First-principles data

Task: estimate the HSE result for CdSn3O7 [P-1].
Answer: calculated min. direct gap 2.70 eV, calculated E_g^SOC 2.55 eV, ρ 7.02 g/cm3 and energy above the convex hull of competing phases 63 meV per atom

Task: estimate the HSE result for CsK7Si8 [Pa-3, #205].
Answer: calculated bandgap energy 2.24 eV

Q: What does r²SCAN give for Fe8AuB8 [Pmmn] (remark: the magnetic order is undecided)?
A: The maximum atomic magnetic moment μ_max is 2.06 μ_B, the magnetization is 1.24 T, the absolute DOS spin polarization at E_F is 46 % and the FM stabilisation energy against the most favourable competing order is 1 meV per magnetic atom.

Task: estimate the r²SCAN+rVV10 result for Cs4MgSe3 [P-1, #2].
Answer: V/N 37.5 Å³/atom

Task: estimate the r²SCAN result for Cs4BaSrTh2O8 [C2/m].
Answer: bulk modulus B_0 64 GPa

Task: estimate the an estimate of Ce³⁺'s light (r²SCAN+U ΔSCF and a learned potential's force constants, scaled to measurement) result for NaSr4Y(BO3)4 [P2/m, #10].
Answer: estimated Ce³⁺ 5d→4f emission energy 2.27 eV

Task: estimate the r²SCAN result for V3S4 [P6_3/m, #176].
Answer: net magnetization 0.00 μB/atom

Task: estimate the r²SCAN result for the (331) surface of PtCuAu6 [Fm-3m].
Answer: γ_surf 1.16 J m⁻²

Q: What does the study of adsorption in HSE06+D4 (starting from r²SCAN+rVV10's structures) give for a (0001) slab of HgGa2Se2 [R-3m, #166]?
A: The CO adsorption energy (HSE06+D4) is -0.17 eV.

Q: What does PBEsol against the same mixture relaxed again give for Ba7Ca8SnO16 [Pmn2_1, #31] (compare: mixture)?
A: The E(compound) − E(competing-phase mixture) in PBEsol is 75 meV per atom.

Task: estimate the r²SCAN result for AcWO4 [Cmcm, #63].
Answer: formation energy per atom -2.97 eV per atom

Task: estimate the r²SCAN result for CaNi9Al9 [R3m, #160].
Answer: ρ 5.36 g/cm3, energy above the convex hull of competing phases 44 meV per atom, cohesive energy 4.61 eV per atom and electronic DOS g(E_F) 0.44 per eV per atom